DFT results

r2SCAN predicts that RuNb2Si2 (space group P4/mbm) has a V/N of 15.1 Å³ per atom. r²SCAN+rVV10 predicts that C12H19N5O2 (space group P-1) has a V/N of 7.8 Å³ per atom. r²SCAN+U predicts that FeMnBi2O6 (space group P1) has a V/N of 12.6 Å³ per atom. r2SCAN gives GaNiDy3S7 (space group P6_3) a V/N of 20.2 Å³ per atom. r2SCAN predicts that ZnAuY3 (space group Cmcm) has a V/N of 25.0 Å³ per atom. r2SCAN gives Cr2HoKO8 (space group P-3m1) a V/N of 17.3 Å³ per atom. r2SCAN gives Zr3HfMg2N6 (space group C2/m) a V/N of 11.5 Å³ per atom. r2SCAN predicts that BaTeO3 (space group Pnma) has a V/N of 18.9 Å³ per atom. Experiment gives BaTeO3 (Pnma) a volume of 18.65 Å³/atom (diffraction).